According to GGA-PBE, Ba3SrNb2O9 [No. 164] has a cell parameter a of 6.007 angstrom, a c lattice constant of 7.754 angstrom, a density of 5.683 g/cc, an average nearest-neighbor distance of 2.186 angstrom, a d_min(Sr–first shell) of 2.426 angstrom and a longest Sr bond length in the first coordination shell of 2.426 angstrom.
At the LDA level, MoReS2Se2 [No. 187] shows a net spin moment of 0.00 μB per atom.
According to PET-OMat-S (machine-learned potential), CaSnS2 [No. 65] has a polycrystalline shear modulus in the Voigt-Reuss-Hill approximation of 30.54 GPa, a VRH-averaged elastic modulus E of 77.24 GPa, a maximum zone-centre vibrational frequency of the computational cell of 232.8 cm^-1, a ν_VRH of 0.265, a vL (polycrystal) of 5.007 km/s and a transverse wave speed cT in a polycrystalline solid of 2.833 km/s.
At the r²SCAN level, MgHg3Zn2S6 [No. 156] (-2.25% uniaxial strain along [0001], other dimensions held) shows a theoretical minimum direct band gap of 0.762 eV.
At the GGA-PBE level, NaLiNb2O6 [No. 146] (-1% biaxial strain in the (0001) plane) shows a conduction-band effective mass of 1.23 mₑ.
According to GGA-PBEsol, Ni2CuSn [No. 160] has a cell parameter a of 4.161 angstrom, a c lattice constant of 20.58 angstrom, a density of 9.673 g/cc, an average nearest-neighbor distance of 2.545 angstrom, a d_min(Ni–first shell) of 2.540 angstrom and a longest Ni bond length in the first coordination shell of 2.954 angstrom.
At the GGA-PBE level, Lu4InNbO10 [No. 9] shows an average nearest-neighbor distance at the 4-coordinate In site of 2.079 angstrom.
At the GFN1-xTB (tight binding) level, 3C-silicon carbide shows an average volume per atom of 11.3 A^3/atom. As measured, it has a volume of 10.35 Å³/atom (diffraction).
According to PBE+D4, In2GaAlO6 [No. 146] has a theoretical bandgap energy of 1.96 eV.
At the EAM (force field) level, B11 TiAg [P4/nmm] (+0.75% uniaxial strain along [001]) shows a strain energy of 0.157 meV per atom and a longitudinal stress in uniaxial tension (+) or compression (−) of 0.321 GPa.
At the PET-MAD-S 1.6 (machine-learned potential) level, Au5Cu3Sn8 [No. 10] shows a lowest zone-center optical phonon frequency (negative if imaginary) of 35.60 cm^-1.
At the HSE06@PBE level, ordered Ga0.4Al0.6Sb [No. 8] (-4.5% biaxial strain in the (001) plane) shows a theoretical minimum direct band gap of 1.378 eV.